Calculated properties

Within B3LYP, scheelite-type barium molybdate [I4_1/a] is found to have a formation energy of -2.79 eV/atom. As measured, BaMoO4 (I41/a) has a formation enthalpy of -370 kcal/mol (298 K).
Within r2SCAN+rVV10, gamma-germanium(IV) nitride is found to have a bulk modulus of 252 GPa. Experimentally, Ge3N4 (Fd-3m) has a bulk modulus of 296 GPa (γ).
Within r2SCAN meta-GGA, the (101) surface of Sn2MoO6 [P21/c] is found to have a surface energy of 0.55 J/m2.
CoCuAl3 [P3m1] was studied in r2SCAN meta-GGA, where its density equals 4.87 g/cm³, its energy above competing phases equals -11 meV/atom, its cohesive energy equals 4.26 eV/atom and its states at Fermi level equals 0.24 per eV per atom.
B1 scandium arsenide was studied in r2SCAN meta-GGA, where its least plasma energy over polarisations equals 2.60 eV, its ratio of the second-greatest to the greatest of the three principal plasma energies equals 1, its share of sunlight that a flat surface absorbs equals 58 %, its transmittance of daylight through a film 10 nm thick equals 31 %, its plasmonic quality −ε1/ε2 at 532 nm equals 0.00 and its reflectance at 532 nm equals 42 %.
monoclinic Ag4GeTe4 [P2_1/c] was studied in HSE06 hybrid DFT, where its theoretical band gap equals 0.82 eV.
rhombohedral NaGe3SbTe5 [R3m] was studied in r2SCAN+rVV10, where its density equals 5.83 g/cm³ and its cohesive energy equals 3.08 eV/atom.
Within r2SCAN meta-GGA, MgCu2-type terbium dialuminide is found to have a volume of 20.2 Å³/atom.
Within r2SCAN meta-GGA, the (011) surface of Ni2Pd [Immm] is found to have a work function of 4.48 eV.
Within HSE06 hybrid DFT, triclinic FeC3O3S [P-1] is found to have a theoretical band gap of 3.67 eV.
Within r2SCAN+rVV10, wurtzite mercuric selenide is found to have a bulk modulus of 53 GPa. In experiments on HgSe (F-43m), the bulk modulus is 50 GPa.
Sc3CO2 [Immm] was studied in r2SCAN meta-GGA, where its product of λ and the phonons' mean square energy in r2SCAN equals 684 meV² and its logarithmic mean energy of the phonons that couple in r2SCAN equals 44.3 meV.
orthorhombic ordered TiSn0.5Si1.5 [Pmmn] was studied in DFT (PBEsol), where its resistivity at 300 K of a square wire 8 nm wide equals 42.5 μΩ cm.
Ca2Rh3Sb [R-3m] was studied in r2SCAN, with independent particles, where its film's extinction coefficient k at 193 nm equals 1.63, its film's refractive index n at 193 nm equals 1.42 and its thickness for an optical density of 3 at 193 nm equals 67 nm.
orthorhombic ZrDy2S5 [Pnma] was studied in HSE06 hybrid DFT, where its density equals 5.95 g/cm³ and its energy above competing phases equals -1 meV/atom.
monoclinic NiHf2Ge [P2_1/m] was studied in r2SCAN meta-GGA, where its magnetic moment equals 0.00 μB/atom.